Calculated properties

When Pt2AuAg in P2/m (+3.6% shear strain between [010] and [001]) is calculated with LDA, the theoretical band gap is 0.00 eV. We ran SevenNet-l3i5 (machine-learned potential) on GeSn4S2Te3 in I4mm (external pressure of 0.5 GPa) and found that its volume is 28.8 Å³ per atom. We ran PBEsol on Co5AgNi4 in P3m1 and found that its density is 9.554 g/cm³, its mean distance to the nearest neighbour is 2.432 Å, its lattice constant a is 2.510 Å, its lattice constant c is 20.30 Å and its mean distance from the Ag site to its 12 nearest neighbours is 2.626 Å. We ran r2SCAN on Cu3SbSe4 in R3m (at 1.5 GPa) and found that its density of states within about 0.2 eV of the Fermi level is 0.527 states/eV per atom. When Mn2PI in P3m1 is calculated with PBEsol (remark: not the ground state), the volume is 22.7 Å³ per atom. We ran PBE on Pb2F2ClBr in P4mm (uniaxial strain ∥ [100]: -1.5%) and found that its energy relative to the unstrained cell is 0.698 meV/atom and its uniaxial stress, positive in tension is -0.671 GPa. We ran r2SCAN on Heusler TiCo2Mn in Fm-3m (remark: doubtful) and found that its elastic Debye temperature is 518.9 K. We ran r2SCAN on CoPd in P3m1 (no spin) (remark: doubtful: it includes the strain energy of another functional's geometry) and found that its energy relative to the ferromagnetic start is 737.3 meV per Co atom. When TaIrO4 in P21/c is calculated with LDA, the formation energy is -2.29 eV per atom. We ran HSE06@PBE on BaSrZr2O6 in P4/mmm and found that its theoretical band gap is 5.14 eV. When OsFeNi6 in C2/m is calculated with MACE-MPA-0 (machine-learned potential), the volume is 11.6 Å³ per atom. When beta-PbO2 is calculated with PBEsol, the volume is 14.1 Å³ per atom. In the lab, PbO2 (P42/mnm) shows a volume of 13.88 Å³/atom (diffraction). When Hg-1223 (HgBa2Ca2Cu3O8) (under biaxial strain of -1.5% in the (100) plane) is calculated with CHGNet 0.3.0 (machine-learned potential), the volume is 14.9 Å³ per atom. When Mg3ZnO4 in Pm-3m is calculated with PBEsol, the density is 4.439 g/cm³, the mean distance to the nearest neighbour is 2.115 Å, the lattice constant a is 4.230 Å and the shortest distance from Zn to another atom is 2.115 Å. We ran PBE+D3(BJ) on SbNbH8 in C2/m and found that its density is 4.901 g/cm³, its mean distance to the nearest neighbour is 1.741 Å, its lattice constant a is 6.106 Å, its lattice constant b is 3.711 Å, its lattice constant c is 7.051 Å and its β of the conventional cell is 109.2 °. We ran HSE06@PBE on Sn4S7Se in R3m (+2.4% uniaxial strain along [11-20]) and found that its theoretical band gap is 1.58 eV. When rhombohedral BiFeO3 in R3c (uniaxial strain ∥ [0001]: +2%) is calculated with PBEsol (remark: not the ground state; doubtful), the energy relative to the unstrained cell is 1.339 meV/atom and the uniaxial stress, positive in tension is 2.048 GPa. We ran LDA on an atomically thin sheet of Sb2S3 and found that its lowest optical phonon at the zone centre (negative if imaginary) is 61.25 cm⁻¹. We ran PET-OMat-S (machine-learned potential) on Li2ScVRh4 in R-3m and found that its formation energy is -0.49 eV per atom. When Ru5Co in P-3m1 is calculated with r2SCAN (remark: doubtful), the formation energy is 0.07 eV per atom. We ran LDA on PtBrCl in Cc (under biaxial strain of +1% in the (010) plane) and found that its theoretical smallest direct gap is 0.748 eV. When an atomically thin sheet of Sb2SeTe2 is calculated with PET-MAD-S 1.6 (machine-learned potential) (remark: without LO-TO splitting), the highest zone-center phonon is 198 cm⁻¹. When La2LuAlO6 in C2/m (+1.6% uniaxial strain along [001]) is calculated with LDA, the volume is 12.3 Å³ per atom. We ran mBJ on Ge5SiN8 in R-3m (+2% biaxial strain in the (10-10) plane) and found that its theoretical band gap is 3.08 eV.